First-principles data

TM gives NbPt6Sn in P4/mmm an electronic DOS in a window of about ±0.2 eV centered on the Fermi energy of 0.641 states/eV per atom.

MN12-SX predicts that As2SSe2 in C2/m (at 2 GPa) has an average electron effective mass of 0.18 m_e.

r²SCAN+D4+SOC gives CaAgSb in Pnma (biaxial ε∥ = +1%, (001) plane) a strain energy per atom of 1.384 meV/atom and a mean in-plane stress σ∥ (positive = tensile) of 0.876 GPa.

DFT-PBEsol gives CsCaSbCl6 in P312 (+1% biaxial strain in the (0001) plane, other dimensions held) a calculated band-gap energy of 3.5 eV.

PET-OMAD-S (machine-learned potential) predicts that Pt3Se in Cmcm (at 4 GPa) has an average volume per atom of 16 Å^3/atom.

SG4 predicts that CaLaGaSn in Amm2 has a ΔEf of -0.7 eV per atom.

Measurements on WN (P-6m2) find a volume of 10.23 Å³/atom (diffraction). CHGNet 0.3.0 (machine-learned potential) predicts that tungsten mononitride in Pnma has an average volume per atom of 10 Å^3/atom.

DFT-PBEsol gives BaSrTi2Sn4O12 in I4mm (biaxial ε∥ = -2%, (001) plane) a unit-cell edge length a of 5.517 Å, a c of 17.49 Å, a crystal density of 6.160 g/cc, an average nearest-neighbour interatomic distance of 2.059 Å, a shortest bond length from Ba to its first coordination sphere of 2.671 Å and a maximum first-shell Ba–neighbour separation r_max of 3.125 Å.

PET-OMat-S (machine-learned potential) predicts that Hf3Zr3Ge2Si in P-62m has a bulk modulus B0 of 125 GPa.

r²SCAN+rVV10 gives magnesium metagermanate in R32 (remark: doubtful) a harmonic mean of the directional hole effective masses of 2.586 m_e.

OFR2 gives BaZrN2 in I-42d an average volume per atom of 19 Å^3/atom.

DFT (LDA) predicts that C15 PuPt2 (remark: without LO-TO splitting) has a maximum zone-center phonon frequency (no LO-TO splitting) of 244 cm⁻¹.

SOGGA11 predicts that NaCuMnSe2 in Cm has a calculated band-gap energy of 0.7 eV.

HSE12s gives W3OsS4 in P-1 a calculated band-gap energy of 0.0 eV.

As measured, PbSe0.5Te0.5 (alloy, Fm-3m) has a band gap of 0.3 eV (300 K, optical gap). HSEsol predicts that Pb2SeTe in Pmn21 has a calculated band-gap energy of 0.8 eV.

DFT-PBEsol gives Pt6GeSi2 in Cmmm an average volume per atom of 16 Å^3/atom.

As measured, unstrained InSe (P-6m2) has a band gap of 1.31 eV (4 K, near-band-edge photoluminescence peak). evGW0@r²SCAN predicts that epsilon-indium monoselenide (+1.2% uniaxial deformation along [11-20]) has a calculated band-gap energy of 1.4 eV.

DFT-PBEsol predicts that Co6CuAg in Pmm2 (at p = 10 GPa) has an average volume per atom of 11 Å^3/atom.

r²SCAN+rVV10 predicts that Sc4PtCo2Ga in R-3m has a ΔEf of -0.7 eV per atom.

SevenNet-0 (machine-learned potential) predicts that Cr3Se4 in R-3 has a ΔEf of -0.5 eV per atom.

SCAN gives InB3N3P in Amm2 an electronic DOS in a window of about ±0.2 eV centered on the Fermi energy of 0.316 states/eV per atom.

Experimentally, CuInSe2 (I-42d) has a formation enthalpy of -0.52 eV/atom. DFT-r2SCAN predicts that copper indium diselenide in Ima2 (ordered Ima2 structure) has a ΔEf of -0.5 eV per atom.

HLE16 gives BaSrGeS4 in P21/m (-1.6% uniaxial deformation along [100]) a calculated band-gap energy of 3.1 eV.

SevenNet-l3i5 (machine-learned potential) predicts that CdSnZn2Te4 in Ama2 has a modulus of rigidity (Hill average) of 6.72 GPa, a modulus of elasticity (Hill average) of 18.79 GPa, a maximum phonon frequency at Γ (simulation cell) of 177.9 cm⁻¹, a total energy with respect to the I-4-ordered phase of 4.918 meV/atom, a νH of 0.399 and a longitudinal wave speed cL in a polycrystal of 2.769 km s⁻¹.

rev-vdW-DF2 gives arsenous chloride in R-3 (at p = 1.5 GPa) a lowest optical-branch frequency at the BZ center (negative for an imaginary mode) of 73.26 cm⁻¹.

MS1 predicts that Ba2InO3Br in P4/nmm has an average volume per atom of 21 Å^3/atom.

DFT-r2SCAN gives TiCuSi in P63/mmc a ΔEf of -0.5 eV per atom.

PBE0-1/3 predicts that NaBe2Zn2P3 in R-3m (ordered, space group R-3m, 100% unlike pairs) has a calculated band-gap energy of 1.9 eV.

DFT (LDA) gives Mn3Fe2Ni2 in R3m (remark: doubtful: it includes the strain energy of another functional's geometry) a ΔEf of 0.0 eV per atom.

SevenNet-0 (machine-learned potential) predicts that CdZn4O5 in I4/mmm has a C44 of 54.53 GPa, a νH of 0.376, a longitudinal wave speed cL in a polycrystal of 5.765 km s⁻¹, a transverse elastic wave velocity in the polycrystal of 2.568 km s⁻¹ and a Debye temperature from elastic wave velocities of 387.8 K.

DD-r²SCANH gives C4H8I4Sn in P-421c a calculated band-gap energy of 5.6 eV.

DFT-r2SCAN gives VCrIr6 in P4/mmm a ΔEf of -0.4 eV per atom.